DFT results

Ca$_{2}$ScReO$_{6}$ (Fm-3m, #225) by r2SCAN meta-GGA (remark: doubtful: it includes the strain energy of another functional's geometry) -> formation enthalpy -2.81 eV per atom
Ti$_{4}$Ta$_{2}$AlCrC$_{4}$ (P-6m2, #187), (1+1) SL by WC -> DOS near E$_{F}$ (about ±0.4 eV) 0.453 states/eV per atom, spin polarisation near the Fermi level 3.46 %, maximum site-projected spin moment 2.576 Bohr magnetons
WMoSe$_{2}$S$_{2}$ (P-6m2, #187), (2+2) SL by PBE+D3(BJ) (remark: doubtful) -> static dielectric constant κ 13.5
TaNbS$_{2}$Te$_{2}$ (P3m1, #156) by rev-vdW-DF2 (remark: doubtful: the average over energy may be far from the value at the Fermi level itself, and can even change the other way) -> DOS near E$_{F}$ (about ±0.4 eV) 0.766 states/eV per atom
Cd$_{2}$ZnSe$_{2}$Te (Imm2, #44) by SevenNet-0 (machine-learned potential) -> K$_{0}$ 43 GPa
CrMo (Cmmm), 1 + 1 superlattice by DFT (PBEsol) -> DOS near E$_{F}$ (about ±0.4 eV) 0.815 states/eV per atom, Drude plasma energy ħω_p averaged over directions 7.527 eV, ρ × λ (directional average) 5.773 10⁻¹⁶ Ω m²
TaS$_{2}$, 2D form, parallel-stacked bilayer, S on top of S by rev-vdW-DF2 -> DOS near E$_{F}$ (about ±0.2 eV) 0.755 states/eV per atom
In2Al2AsP2Sb (Pm) by PBE+D3(BJ) -> reciprocal of the direction-averaged inverse hole effective mass 0.152 m0
Nb$_{2}$PSbS$_{2}$ (Cm, #8) by DFT (PBE) -> formation enthalpy -0.67 eV per atom
Pt (I4/mmm, #139) by DFT (PBEsol) -> density ρ 21.34 g/cm^3, avg. NN distance r$_{NN}$ 2.703 angstrom, unit-cell parameter a 3.351 angstrom, lattice parameter c 2.703 angstrom, average distance between Pt and its 10 nearest neighbours 2.723 angstrom [lab value: Pt (cubic, Fm-3m): density = 21450 kg/m³ (293 K)]
wurtzite AlAs (P6$_{3}$mc, #186) by PBE+D3 -> computed band-gap energy 1.82 eV [lab value: AlAs (phase not stated): band gap = 2.23 eV (4 K, indirect)]
Al$_{3}$Ga$_{3}$P$_{2}$As$_{2}$Sb$_{2}$ (Pm, #6), (1+1) SL by PET-MAD-S 1.6 (machine-learned potential) -> formation enthalpy -0.43 eV per atom
Cd$_{3}$ZnTeSSe$_{2}$ (Pm, #6), (3+3) SL by DFT (PBE) (remark: doubtful: the cells may differ in a second way, such as a distortion that only some of them made, so their differences needn't come from the stated change) -> electron effective mass m* 0.08 m0
HfSnO$_{4}$ (P2$_{1}$/c, #14) by DFT (PBE) -> reciprocal of the direction-averaged inverse hole effective mass 1.775 m0
InGaS2, sheet by PBE+D3 (remark: doubtful) -> ionization potential (IP) 6.22 eV
GaAlAsP (Pm, #6), (1+1) SL by DFT (PBEsol) -> average distance between As and its 4 nearest neighbours 2.444 angstrom, average distance between P and its 4 nearest neighbours 2.372 angstrom
CdAlGaS$_{4}$ (I-4, #82), (1+1) SL by SevenNet-0 (machine-learned potential) -> atomic volume 23.5 Å³/atom
WSeTe, 2D form by HSE06 hybrid DFT -> computed band-gap energy 1.94 eV
zinc-blende AlP (F-43m, #216) by DFT (PBE) -> reciprocal of the direction-averaged inverse hole effective mass 0.346 m0
MgCd3Se2S2 (Cmm2), 1 + 1 superlattice by MACE-MPA-0 (machine-learned potential) -> atomic volume 27.4 Å³/atom
SrCo$_{2}$As$_{2}$ (I4/mmm, #139) by DFT (PBE) -> atomic volume 18.4 Å³/atom
ordered InSe$_{0.5}$S$_{0.5}$, 2D form by HSE06@PBE -> computed lowest direct bandgap 2.588 eV
LiNbNCl (P-6m2, #187) by DFT (PBEsol) -> unit-cell parameter a 3.058 angstrom, lattice parameter c 13.05 angstrom, density ρ 4.692 g/cm^3, avg. NN distance r$_{NN}$ 2.229 angstrom, average distance between Nb and its 6 nearest neighbours 2.356 angstrom
CoNiB$_{2}$ (Amm2, #38) by DFT-LDA -> formation enthalpy -0.40 eV per atom
ordered Hg$_{0.5}$Zn$_{0.5}$S (P3m1, #156) by PET-MAD-S 1.6+D3(BJ) (machine-learned potential) -> formation enthalpy -0.62 eV per atom
A15 Ta$_{3}$Sn by PET-OMAD-S (machine-learned potential) -> atomic volume 18.1 Å³/atom [lab value: volume = 18.36 Å³/atom (diffraction)]
fcc Cu by WC -> DOS near E$_{F}$ (about ±0.4 eV) 0.298 states/eV per atom, Drude plasma energy ħω_p averaged over directions 9.083 eV, ρ × λ (directional average) 6.529 10⁻¹⁶ Ω m² [lab value: plasma energy = 9.04 eV (unscreened Drude value)]
ordered InP$_{0.5}$Sb$_{0.5}$ (R3m, #160) by revTPSS -> DOS near E$_{F}$ (about ±0.4 eV) 0.067 states/eV per atom
GaSe, 2D form, bilayer, parallel stacking, Se above a hollow site by HSE06@PBE -> computed lowest direct bandgap 2.252 eV
GeSi$_{2}$C$_{3}$ (P6$_{3}$mc, #186) by GFN1-xTB (tight binding) -> electron effective mass m* 0.62 m0
GaSbAl$_{2}$N$_{2}$As$_{2}$ (P3m1, #156), (1+1) SL by MS2 -> DOS near E$_{F}$ (about ±0.4 eV) 0.126 states/eV per atom
GeC, 2D form, parallel-stacked bilayer, C on top of C by HSE06 hybrid DFT -> computed band-gap energy 2.14 eV